compound	space group	functional	atomic volume [Å3/atom]	expt.
diamond (carbon)	-	PBEsol	6	volume = 5.67 Å³/atom (323 K, diffraction)
trigonal TaNb2MoP4	P3m1, No. 156	PBEsol	15	-
tetragonal AuCuIn2Se4	I-4, No. 82	PBEsol+D3(BJ)	25	-
cubic iron monoaluminide	Pm-3m, No. 221	EAM (force field)	13	volume = 12.32 Å³/atom (diffraction)
triclinic Al4Se4BrClI2	P1, No. 1	MACE-MPA-0+D3(BJ) (machine-learned potential)	29	-
Ca2Cu3Ga	Cm	PBEsol	18	-
monoclinic ordered BCl1.5I1.5	Pm, No. 6	optB86b-vdW	33	-
tetragonal Zn5S2SeTe2	I-4m2, No. 119	AM05+U	23	-